| crystal | symmetry | case | method | remark | result | measured |
|---|---|---|---|---|---|---|
| Sn2GePb | No. 6 | - | rev-vdW-DF2 | - | E_form 0.15 eV/atom | - |
| In2Ga2AlP5 | R3m | at 0.5 GPa | SCAN | - | me* 0.12 mₑ | - |
| Fe8Co5Ni3 | P2/m | -0.8% biaxial strain in the (001) plane | DFT (PBEsol) | - | net magnetization 2.06 μ_B/atom | - |
| Mg3SbBi | No. 156 | (0001) plane strained biaxially by -1.6% | DFT (PBEsol) | without LO-TO splitting | top zone-centre optical mode 245 cm⁻¹ | - |
| Co3Ta2Si4 | No. 164 | - | DFT (PBEsol) | - | cell volume per atom 14.0 Å³/atom | - |
| Cd2SeTe | No. 160 | - | bond-order (force field) | - | cell volume per atom 30.7 Å³/atom | - |
| BN | No. 187 | uniaxial strain ε = -1.5% along [11-20] | rev-vdW-DF2 | - | ΔE vs. the undeformed cell 5.467 meV atom⁻¹; uniaxial stress (tension positive) -13.11 GPa | - |
| Fe3Pt4Ni5 | No. 38 | - | EAM (force field) | - | shear modulus (VRH average) 52.36 GPa; Hill-averaged Young's modulus 143.9 GPa | - |
| B3PAsSb | No. 8 | - | DFT (PBEsol) | - | cell volume per atom 14.1 Å³/atom | - |
| AuCrS2 | R-3m | - | DFT (PBEsol) | - | length of lattice vector a 3.451 Å; unit cell dimension c 21.26 Å; theoretical density 7.115 g/cm3; mean nearest-neighbour distance 2.306 Å | a = 3.502, c = 21.531 Å (powder X-ray diffraction) |
| Na2TaNbO6 | No. 5 | - | HSE06@PBE | - | theoretical band gap 5.88 eV | - |
| ScInN2 | No. 123 | uniaxial strain ε = +1% along [001] | DFT (PBE) | - | ΔE vs. the undeformed cell 0.790 meV atom⁻¹; uniaxial stress (tension positive) 2.027 GPa | - |